[PET-OMAD-S (machine-learned potential)] Hf5AlC2 (space group P-6m2): shear modulus (VRH average) = 71.70 GPa, Young's modulus E in the Hill approximation = 179.7 GPa, C11 = 238.2 GPa, C12 = 75.14 GPa, C13 = 65.53 GPa, C33 = 206.5 GPa
[r2SCAN] HfMgF6 (space group C2/m) (remark: doubtful: the cell's symmetry or starting geometry may have kept it from a lower structure): D_calc = 4.189 g/cm3, lattice parameter a = 9.734 Å, b = 5.623 Å, lattice parameter c = 5.620 Å
[MACE-MPA-0 (machine-learned potential)] Au3Cr (space group Pm-3m): V/N = 17.7 Å^3/atom
[PBEsol] PbGa2MgN4 (space group I-42m): V/N = 13.1 Å^3/atom
[r2SCAN] AlMnH6 (space group R-3) (remark: doubtful: it relaxed to a cell whose proportions differ from the given one's by over 8%): calculated band gap = 0.00 eV
[r2SCAN+rVV10] VZrTa2N4 (space group P4mm) (remark: not the ground state; doubtful): V/N = 10.5 Å^3/atom
[PBEsol] Mg4ClF7 (space group Pm) (remark: doubtful: two programs disagree under PBEsol): V/N = 14.4 Å^3/atom
[PBEsol+SOC] Ga2AgCo2 (space group P-3m1): mean density of states in a window of roughly ±0.2 eV centred on E_F = 0.871 states/eV per atom, maximum local spin moment = 0.140 μB, maximum on-site orbital magnetic moment (absolute value) = 0.021 μB
[LDA (VWN)] V2PdAgS4 (space group P-3m1): mean density of states in a window of roughly ±0.2 eV centred on E_F = 0.432 states/eV per atom
[HISS+SOC] Lu2S3 (space group C2/c): calculated band gap = 3.02 eV [observed: Lu2S3 (R-3c): band gap 3.2 eV]
[TPSS] anatase TiO2, +1.5% strain along [110], no Poisson relaxation: calculated smallest direct gap = 2.443 eV [observed: unstrained TiO2 (anatase, I41/amd): smallest direct gap 3.98 eV (experiment quoted from earlier work)]
[HSE06+D3(BJ)] Ti2Pt2S3Se5 (space group Pm), +0.75% uniaxial strain along [001]: elastic strain energy = 0.104 meV atom⁻¹, uniaxial stress (tension positive) = 0.311 GPa